At the HSE level, AsInPbCl₆ (P312, trigonal) shows a formation enthalpy of -0.86 eV/atom.

At the GW (G₀W₀@HSE06) level, Zn₃Al₃Si₂TaO₁₄ (P321, trigonal) shows a computed E_gap of 6.16 eV.

At the LDA level, Al₂SeSCl₂ (Pm, monoclinic) (uniaxially strained by -2.4% along [010]) shows an electron effective mass of 0.46 m_e.

At the HSE06+D3(BJ) level, C₂N₂O₆S₂ (C2/c, monoclinic) (at p = 3 GPa) (remark: without LO-TO splitting) shows a maximum zone-center phonon frequency (no LO-TO splitting) of 1796 cm-1.

According to GGA-PBEsol, C15 LaOs₂ (Fd3̄m, cubic) has a theoretical density of 15.35 g/cm³, an average nearest-neighbor distance ⟨dNN⟩ of 2.864 angstrom, a lattice parameter a of 7.660 angstrom and a La-site bond length averaged over the 16 nearest neighbours of 3.211 angstrom. Measurements on LaOs2 (Fd-3m) find a = 7.737 Å (C15).

At the r2SCAN0 level, ZnAl₄As₄Te (R3m, rhombohedral) (in the ZnAl₄As₄Se lattice) shows a computed E_gap of 2.69 eV.

According to HSE06+D3, chlorine (Cmce, orthorhombic) (at p = 1.5 GPa) has a lattice parameter a of 6.207 angstrom, a lattice parameter b of 4.144 angstrom, a unit-cell parameter c of 8.095 angstrom, a theoretical density of 2.262 g/cm³, an average nearest-neighbor distance ⟨dNN⟩ of 1.970 angstrom and a smallest first-neighbour distance of chlorine of 1.970 angstrom. Measurements on Cl (Cmce) find a = 6.145, b = 4.395, c = 8.154 Å (22 K, diffraction, on the paper's own axes). Measurements on Cl2 (solid, Cmce) at ambient pressure find a density of 2030 kg/m³ (solid at low temperature).

At the GGA-PBEsol level, CdIn2GeBi4 (I-42m) shows a volume per atom of 35.8 Å3/atom.

According to MACE-MPA-0 (machine-learned potential), Ag₅Al₇ (Amm2, orthorhombic) has a volume per atom of 16.7 Å3/atom.

According to MACE-MPA-0 (machine-learned potential), chromium titanium aluminum carbide (P6₃/mmc, hexagonal) (uniaxially strained by +1% along [0001]) has a volume per atom of 10.8 Å3/atom.

According to HSE, V2CrCu (P4/mmm) has a volume per atom of 12.2 Å3/atom.

According to rev-vdW-DF2, ZrPt₂S₄Se₂ (P3m1, trigonal) has a median optical transition energy E_med of 2.157 eV.

According to MS0, Na4Al3Ge (Pmm2) has a density of states within about 0.2 eV of the Fermi energy of 0.339 states/eV per atom.

According to HSE, LaAlSe₂ (Cm, monoclinic) (at p = 6 GPa) (remark: doubtful) has a computed E_gap of 0.71 eV.

According to HSEsol, Co₂NiIr₂Al₅ (P1, triclinic) (Cm ordered phase) has a computed E_gap of 0.00 eV.

According to GGA-PBEsol, Zr₃Pt₂NiGe₃ (P3m1, trigonal) (under biaxial strain of +0.5% in the (112̄0) plane) has a computed direct gap Eg,dir of 1.288 eV.

According to MACE-MPA-0 (machine-learned potential), TaMoNi₁₂Ga₂ (I4/mmm, tetragonal) (remark: without LO-TO splitting) has a maximum zone-center phonon frequency (no LO-TO splitting) of 257 cm-1.

According to HSE, chalcostibite CuSbS2 (Pnma) (at 4.5 GPa) has a computed E_gap of 1.69 eV. In the lab, CuSbS2 (Pnma) at ambient pressure shows a band gap of 1.4 eV (powder, diffuse reflectance).

According to r²SCAN, Cs₆OTe₂ (P3̄m1, trigonal) (at p = 0.5 GPa) has a computed E_gap of 2.17 eV.

At the GGA-PBEsol level, HfV₂N (Cmmm, orthorhombic) shows a frequency of the lowest Γ-point optical mode (negative values denote imaginary frequencies) of 160.7 cm-1.

According to SCAN, 4H-elemental silver has a volume per atom of 17.0 Å3/atom. In the lab, Ag (P63/mmc) shows a volume of 18.04 Å³/atom (diffraction).

According to vdW-DF3-opt1, PdPbI₆ (R3̄m, rhombohedral) (under biaxial strain of +1.5% in the (0001) plane) (remark: doubtful: the average over energy may be far from the value at the Fermi level itself, and can even change the other way) has a density of states within about 0.2 eV of the Fermi energy of 0.558 states/eV per atom.

According to r²SCAN, RuCo₃Si₈ (Cmmm, orthorhombic) (at p = 12 GPa) has a density of states within about 0.4 eV of the Fermi energy of 0.355 states/eV per atom.

At the N12 level, Cs3KRb2O6 (Imm2) (+2.4% biaxial strain in the (001) plane, other dimensions held) shows a directional harmonic mean hole mass ⟨1/mh*⟩⁻¹ of 2.799 m_e.